DFT results

| formula | space group | case | experiment | functional | result |
|---|---|---|---|---|---|
| cubic KTO | - | - | a = 3.989 Å (single crystal), density = 6.97 g/cm³ (perovskite) | PBEsol | length of lattice vector a 3.990 angstrom; mass density 7.006 g/cc; average distance from each atom to its closest neighbor 2.160 angstrom; shortest O–X distance (X in the first shell) 1.995 angstrom; longest O bond length in the first coordination shell 1.995 angstrom |
| trigonal HfSiC2 | #156 | -0.8% isotropic strain within the (0001) plane | - | PBEsol | length of lattice vector a 3.338 angstrom; lattice parameter c 5.366 angstrom; mass density 7.396 g/cc; average distance from each atom to its closest neighbor 1.943 angstrom; shortest C–X distance (X in the first shell) 1.851 angstrom; longest C bond length in the first coordination shell 2.234 angstrom |
| 2H-SnS2 | P-3m1 | -0.8% biaxial strain in the (0001) plane | unstrained SnS2 (1T layered, P-3m1): a = 3.65, c = 5.9 Å; unstrained SnS2 (hexagonal, P-3m1): density = 4.5 g/cm³ | PBE+D3(BJ) | length of lattice vector a 3.639 angstrom; lattice parameter c 5.822 angstrom; mass density 4.548 g/cc; average distance from each atom to its closest neighbor 2.575 angstrom; shortest S–X distance (X in the first shell) 2.575 angstrom; longest S bond length in the first coordination shell 2.575 angstrom |
| zincblende boron phosphide | #216 | - | a = 4.538 Å, density = 2.9 g/cm³ (cubic, 298 K) | PBEsol | length of lattice vector a 4.520 angstrom; mass density 3.005 g/cc; average distance from each atom to its closest neighbor 1.957 angstrom; shortest B–X distance (X in the first shell) 1.957 angstrom; longest B bond length in the first coordination shell 1.957 angstrom |
| tetragonal AlIn2NAs2 | #119 | - | - | r2SCAN | length of lattice vector a 3.960 angstrom; lattice parameter c 16.67 angstrom; mass density 5.343 g/cc; average distance from each atom to its closest neighbor 2.345 angstrom |
| In4P3Sb | P-43m | - | - | PBEsol | length of lattice vector a 6.041 angstrom; mass density 5.077 g/cc; average distance from each atom to its closest neighbor 2.597 angstrom |
| wurtzite zinc oxide | #186 | - | a = 3.249, c = 5.205 Å (hexagonal), density = 5.68 g/cm³ (zincite, from specific gravity) | PBEsol | length of lattice vector a 3.238 angstrom; lattice parameter c 5.225 angstrom; mass density 5.698 g/cc; average distance from each atom to its closest neighbor 1.973 angstrom; shortest distance between zinc and a neighbouring atom 1.973 angstrom |
| zincblende aluminum antimonide | - | external pressure of 2 GPa | AlSb (sphalerite, F-43m) at ambient pressure: density = 4.218 g/cm³; AlSb (zincblende, F-43m) at ambient pressure: a = 6.13 Å (293 K) | PBEsol | length of lattice vector a 6.085 angstrom; mass density 4.384 g/cc; average distance from each atom to its closest neighbor 2.635 angstrom; shortest Al–X distance (X in the first shell) 2.635 angstrom; longest Al bond length in the first coordination shell 2.635 angstrom; change in cell volume -3.386 % |
| wurtzite aluminum nitride | - | under uniaxial strain of +1% in the [11-20] direction | unstrained AlN (hcp, P63mc): a = 3.11, c = 4.975 Å; unstrained AlN (hexagonal, P63mc): density = 3.26 g/cm³ (theoretical) | PBEsol | length of lattice vector a 3.116 angstrom; lattice parameter c 4.978 angstrom; mass density 3.232 g/cc; average distance from each atom to its closest neighbor 1.894 angstrom; shortest N–X distance (X in the first shell) 1.894 angstrom; longest N bond length in the first coordination shell 1.906 angstrom |
| hexagonal H2CdO2 | - | -1% isotropic strain within the (0001) plane | unstrained H2CdO2 (C6, P-3m1): density = 4.81 g/cm³; unstrained H2CdO2 (brucite, P-3m1): a = 3.47 Å | PBE+D3(BJ) | length of lattice vector a 3.506 angstrom; lattice parameter c 4.614 angstrom; mass density 4.952 g/cc; average distance from each atom to its closest neighbor 1.238 angstrom; shortest O–X distance (X in the first shell) 0.969 angstrom; longest O bond length in the first coordination shell 0.969 angstrom |
| hexagonal LiO | P63/mmc | - | a = 3.183, c = 7.726 Å (diffraction), density = 2.3 g/cm³ | PBEsol | length of lattice vector a 3.125 angstrom; lattice parameter c 7.558 angstrom; mass density 2.383 g/cc; average distance from each atom to its closest neighbor 1.787 angstrom |
| defect chalcopyrite cadmium thiogallate | - | external pressure of 1.5 GPa | CdGa2S4 (tetragonal chalcopyrite type, I-4) at ambient pressure: density = 3.94 g/cm³ (directly measured); CdGa2S4 (thiogallate, I-4) at ambient pressure: a = 5.577, c = 10.08 Å | PBEsol | length of lattice vector a 5.449 angstrom; lattice parameter c 10.09 angstrom; mass density 4.213 g/cc; average distance from each atom to its closest neighbor 2.307 angstrom; shortest Ga–X distance (X in the first shell) 2.273 angstrom; longest Ga bond length in the first coordination shell 2.277 angstrom |
| hcp Ru | P63/mmc | - | a = 2.699, c = 4.273 Å (hcp), density = 12370 kg/m³ (293 K) | PBEsol | length of lattice vector a 2.690 angstrom; lattice parameter c 4.250 angstrom; mass density 12.60 g/cc; average distance from each atom to its closest neighbor 2.632 angstrom |
| α-quartz SiO2 | P3121 | at 2 GPa | SiO2 (α-quartz (low quartz), P3121) at ambient pressure: density = 2.65 g/cm³; SiO2 (α-quartz, P3121) at ambient pressure: a = 4.913, c = 5.405 Å | PBEsol | length of lattice vector a 4.858 angstrom; lattice parameter c 5.374 angstrom; mass density 2.725 g/cc; average distance from each atom to its closest neighbor 1.619 angstrom; shortest Si–X distance (X in the first shell) 1.619 angstrom; longest Si bond length in the first coordination shell 1.624 angstrom |
| tetragonal InBN2 | #115 | - | - | PBEsol | length of lattice vector a 2.916 angstrom; lattice parameter c 4.644 angstrom; mass density 6.459 g/cc; average distance from each atom to its closest neighbor 1.774 angstrom; shortest B–X distance (X in the first shell) 1.664 angstrom; longest B bond length in the first coordination shell 1.664 angstrom |
| cubic AlCu2Ni | #216 | - | - | PBEsol | length of lattice vector a 5.701 angstrom; mass density 7.627 g/cc; average distance from each atom to its closest neighbor 2.469 angstrom |